Task: estimate the HSE result for the (100) face of Ga2 Sr5 (C2/c) (9.0 Å film).
Answer: work function φ 2.41 eV

Q: What does HSE give for a Mo_U center in Ca1 F8 Li1 U1 (I-4) (1 in 4)?
A: The theoretical occupied-unoccupied gap is 2.827 eV, the net magnetic moment of the simulation cell (spin only) is 4 Bohr magnetons and the maximum atom-resolved spin moment is 1.008 Bohr magnetons.

Task: estimate the HSE result for a V_O⁰ center (next to 1 Mo) in Al1 Mo1 O8 Sr4 (Cmmm) (28-atom cell) (remark: doubtful: differences from other cells or methods may come from unequal k-meshes, smearings or other settings).
Answer: maximum atom-resolved spin moment 1.231 Bohr magnetons

Q: What does BEEF-vdW give for a Sn_Al center in Al2 Co3 Mo3 (R32) (1 in 8) (remark: doubtful: it includes the strain energy of another functional's geometry)?
A: The energy of substitution is 1.15 eV.

Q: What does r²SCAN give for Cd3 S4 Zn1 (R3m)?
A: The volume per atom is 23.9 A^3/atom.

Measurements on undoped O3 Sn1 Ti1 (R-3) find a band gap of 1.82 eV (powder, diffuse reflectance).
Task: estimate the DD-PBE0 result for a vanadium substitutional on titanium in O3 Sn1 Ti1 (P-1) (1 in 6).
Answer: theoretical maximum bandgap in the neighbourhood of the Fermi energy 1.567 eV, theoretical occupied-unoccupied gap 1.567 eV, net magnetic moment of the simulation cell (spin only) 1 Bohr magnetons and maximum atom-resolved spin moment 0.810 Bohr magnetons

Q: What does HSE give for a slab model of the (111) surface of Al3 Ti1 (about 11 Å thick)?
A: The work function φ is 4.41 eV.

Q: What does vdW-DF2 give for Y2GeCl2 (R-3m)?
A: The minimum optical phonon frequency ω_min at the Γ point (imaginary modes negative) is 92.25 cm-1.

Task: estimate the HSE result for Sc8 Te1 (P-62m).
Answer: mean density of states in a window of roughly ±0.2 eV centred on E_F 0.709 states/eV per atom

Q: What does r²SCAN give for C6 Hf1 Y4 Zr1 (C2/m)?
A: The theoretical VBM–CBM gap is 0.00 eV.

Task: estimate the r²SCAN result for B1 C1 Hf1 (P-6m2).
Answer: volume per atom 9.4 A^3/atom

Task: estimate the HSE result for Hf2 Mg3 Pd6 Ti1 (Cmmm).
Answer: volume per atom 17.1 A^3/atom

Task: estimate the HSE result for the (11-20) face of Bi2 Li4 Sr1 (R-3m) (4.8 Å film).
Answer: mean nearest-neighbor separation 2.806 Å, vertical distance between the film's topmost and bottommost nuclei 2.708 Å and shortest interatomic distance 2.700 Å

Q: What does r2SCAN+SOC give for V2 W5 (C2/m)?
A: The mean density of states in a window of roughly ±0.2 eV centred on E_F is 0.419 states/eV per atom.

Q: What does PET-OMAD-S (machine-learned potential) give for Al substituting for B in BaIr2BP (I4mm) (1 in 5)?
A: The energy of substitution is -0.27 eV.

Task: estimate the GGA-PBEsol result for a Nᵢ⁰ center in Ca1 La1 N4 (C2) (24-atom cell, from the pure elements).
Answer: defect formation energy 1.66 eV